DFT results

crystal, symmetry, system, experimental value, functional, remark, result
Ag2 Ba1 Ge1 Se4, I222, -, -, r²SCAN+rVV10 with independent particles and HSE06's gap, -, independent-particle electronic dielectric constant 6.98; spread of the absorption onset energy E_onset between polarisations 0.51 eV; theoretical maximum solar cell efficiency for a film 30 nm thick 1.9 %; linear absorption coefficient at a wavelength of 589 nm 0.73 per μm
Li1 O2, C2/m, -, -, optB86b-vdW, -, density ρ 1.94 g/cm³; energy relative to competing phases 144 meV/atom
K2SnAs2, Ibam, -, -, r2SCAN meta-GGA, -, high-frequency dielectric constant ε∞ 6.07
Au1 Lu1 S2, R-3m, -, -, r²SCAN+rVV10, -, E_f -1.4 eV per atom
InGa2Se3, Cm, -, -, "an independent-particle absorption spectrum (r²SCAN+rVV10, shifted to HSE06's gap)", -, birefringence at 589 nm 0.002; n at 589 nm 2.95; calculated absorption onset offset E_onset − Eg 0.21 eV
demicheleite-(Cl) (BiSCl), -, -, band gap = 1.89 eV (SbSI type), HSE06 hybrid DFT, -, calculated smallest valence-to-conduction band separation at the same k-point 2.65 eV
Ca1 Lu3 Pd4, Im-3m, -, -, r2SCAN meta-GGA, -, density ρ 10.20 g/cm³; energy relative to competing phases 30 meV/atom; E_coh per atom 4.80 eV per atom; N(EF) 0.49 per eV per atom
Cl6 Co1 S1, R-3, -, -, r2SCAN meta-GGA, -, total magnetic moment per atom 0.0 μ_B/atom
LiNdTi2O6, Pbcm, -, -, r2SCAN meta-GGA, -, E_f -3.3 eV per atom
Cd1 H1 Pd3, Pm-3m, -, -, r2SCAN meta-GGA, -, total magnetic moment per atom 0.0 μ_B/atom
Cs2 O3 Te1, P-3, -, -, r²SCAN+rVV10, -, density ρ 4.76 g/cm³; energy relative to competing phases -114 meV/atom; E_coh per atom 3.77 eV per atom
PtB, P-3m1, -, PtB (P63/mmc): density = 17.253 g/cm³ (X-ray), GGA-PBE, -, density ρ 14.53 g/cm³; energy relative to competing phases 6 meV/atom; E_coh per atom 6.08 eV per atom; N(EF) 0.09 per eV per atom
B1 Li1 Ni1, Cmcm, -, -, r2SCAN meta-GGA, -, V/N 11 Å^3/atom
F2 O1 Sr2, P3m1, -, -, r2SCAN meta-GGA, without LO-TO splitting, top zone-centre optical mode 333 1/cm
La2In2Te, P63/mmc, -, -, linear response in PBEsol, -, electron-phonon mass enhancement parameter λ 0.10
Ag1 F4 Na1, I4/mcm, -, -, HSE06 hybrid DFT, without LO-TO splitting, top zone-centre optical mode 593 1/cm
K2 Nb2 O12 Si3, C2/c, -, -, r2SCAN meta-GGA, -, static εr 12
Au1 F1 S1 Sr1, Cmme, -, -, G0W0 with spin-orbit coupling, -, calculated E_gap 2.0 eV
Ag3 Na2 Rb1 Sb2, R-3m, temperature: 300, -, "Boltzmann equation in PET-MAD, on a structure that the potential relaxed and DFT didn't", -, "proportion of lattice thermal conductivity due to interband phonon tunnelling at 300 K (Boltzmann transport, machine-learned interatomic potential) 15 %; proportion of heat-carrying phonon scattering due to 4-phonon interactions at 300 K (Peierls-Boltzmann equation, machine-learning force field) 13 %; phonon MFP at 50% of cumulative κL at 300 K from the Boltzmann transport equation with an MLIP 9.3 nm"
Al1 Mg4 Na1 P4, P-3m1, -, -, LAK, -, density ρ 2.24 g/cm³
Ba1 O3 Te1, R3m, -, -, r2SCAN meta-GGA, -, hole effective mass in the heaviest direction 1.98 m0; vertical energy spacing from the valence band edge to the next band below 1.72 eV; minimum CB to CB+1 separation ΔE_min around the CBM 0.00 eV; smallest energy separation to the next band among states near the valence band maximum 1.64 eV; energy separation between the CBM and the opposite-spin conduction band edge 0.00 eV; energy separation between the VBM and the opposite-spin valence band edge 0.00 eV
α-MgAgSb, -, -, volume = 22.27 Å³/atom (diffraction), r2SCAN meta-GGA, -, V/N 22 Å^3/atom
Cd1 Ge1 La1 O1, P4/nmm, -, -, "a learned potential, on a structure that the potential relaxed and DFT didn't", -, "mean atomic volume of the structure optimised with a machine-learned potential and not with DFT 20.78 Å^3/atom; E_f (MLIP energy and geometry, not DFT-relaxed) -1.701 eV per atom; energy relative to competing phases from a machine-learning potential, on a geometry optimized with the potential but not with DFT 74 meV/atom"
Hf1 Os2 Ti1, P4/mmm, -, -, r2SCAN meta-GGA, -, resistivity ρ at 300 K 5 μΩ·cm
C2 Ca1 N2 S2, C2/m, -, C2 Ca1 N2 S2 (C2/c): volume = 17.37 Å³/atom (diffraction), r2SCAN meta-GGA, -, V/N 18 Å^3/atom
Ag4 I4 Pb1 S1, P6_3mc, -, -, HSE06 with spin-orbit coupling, -, uniaxial spin fraction at the CB edge (HSE06) 50 %; conduction-band-edge spin splitting calculated with HSE06 33 meV; energy gap Eg from the HSE06 hybrid functional with spin–orbit interaction 1.59 eV; HSE06 spin-splitting energy ΔE at the VBM 0.000 meV; CBM Rashba splitting coefficient calculated with HSE06 0.65 eV Å; overall single-axis fraction of the CBM spin texture (HSE06) 50 %
Al2 I1 La2, P6_3/mmc, -, -, r2SCAN meta-GGA, -, "unscreened plasma frequency ωp from the r²SCAN functional 2.87 eV; line resistivity at 8 nm linewidth and 300 K (square cross-section, r2SCAN) 40.3 μΩ·cm; electrical resistivity due to phonon scattering at 77 K, calculated with Ziman's formula and the r2SCAN functional 6.01 μΩ·cm; r2SCAN phonon-limited TCR at 300 K 0.36 % per K; Drude relaxation time at 300 K (r2SCAN) 18.0 fs; ratio of the largest to the smallest principal resistivity calculated with r2SCAN 10.16"
Cs2 I6 K1 Sc1, Fm-3m, -, -, r²SCAN+rVV10, -, DOS effective mass of electrons mde 7.63 m0; effective electron mass mn* in the direction of lowest mass 2.54 m0; largest principal value of the conduction-band effective mass tensor 2.54 m0; energy separation to the next conduction band at the CBM 0.32 eV; density of states effective mass of holes mdh 5.75 m0; mh* along the lightest direction 1.51 m0
ferroelectric KH2AsO4, -, -, -, "r²SCAN, static, by perturbation theory", -, static powder SHG coefficient 0.39 pm/V; static-limit second-order nonlinear coefficient d for identical polarisations at the optimum orientation 0.68 pm/V
NaBe4AlP4, I-4m2, -, -, r2SCAN meta-GGA, -, high-frequency dielectric constant ε∞ 7.89
Au1 La1 Sb2, P4/nmm, -, -, r2SCAN meta-GGA, -, resistivity ρ at 300 K 46 μΩ·cm
Ge1 Ni2 Sr1, P6_3/mmc, -, -, r2SCAN meta-GGA, -, total magnetic moment per atom 0.0 μ_B/atom